Simulation summary

Within PET-OMAD-S (machine-learned potential), LaAgMoWO8 in I-4 is found to have a B_0 of 76 GPa.
Within LC-ωPBE, tetragonal strontium hafnate is found to have a computed lowest direct bandgap of 11.29 eV. When SrHfO3 (Pnma) is measured, the band gap is 6.1 eV (film, spectroscopic ellipsometry).
Fe3Al in Fm-3m (+3.6% biaxial strain in the (111) plane) was studied in PBEsol, where its magnetic moment equals 1.5 Bohr magnetons per atom. When unstrained Fe3Al (Fm-3m) is measured, the saturation moment per atom is 1.3 μB.
GaAlB2P4 in Pm (under biaxial strain of -1.6% in the (100) plane) was studied in r²SCAN (remark: without LO-TO splitting), where its ω_max(Γ) equals 742 1/cm.
Within PBEsol, AlVO4 in F-43m is found to have an electron band mass of 3.29 mₑ.
Within LDA, YScAg4 in C2/m (under biaxial strain of +1.5% in the (010) plane) is found to have a cell volume per atom of 19 Å³/atom.
Within HSE06, CO2 (carbon dioxide) in Pna2_1 (remark: doubtful: it includes the strain energy of another functional's geometry) is found to have a formation energy of -0.9 eV/atom.
Ta2TiVN4 in P4mm was studied in MACE-MPA-0 (machine-learned potential), where its c44 equals 81.55 GPa, its Hill-averaged Poisson ratio equals 0.341, its longitudinal acoustic velocity (polycrystalline average) equals 6.408 km s⁻¹, its isotropic aggregate V_S equals 3.148 km s⁻¹ and its Debye temperature from elastic wave velocities equals 487.6 K.
Within r²SCAN, Zr3TiN in Pm-3m is found to have a cell volume per atom of 18 Å³/atom.
Mn2CoAl in P4mm was studied in r²SCAN (remark: doubtful: a reported test of magnetic order or of stability may not show what is said of it), where its maximum local spin moment equals 3.407 Bohr magnetons.
SrInCuS3 in Cmcm (on the lattice of SrYCuS3) was studied in PBEsol, where its computed energy band gap equals 0.4 eV.
B2PAs in I-42d (uniaxial strain ε = -3% along [110]) was studied in PBEsol, where its lowest zone-center optical phonon frequency (negative if imaginary) equals 212.2 1/cm.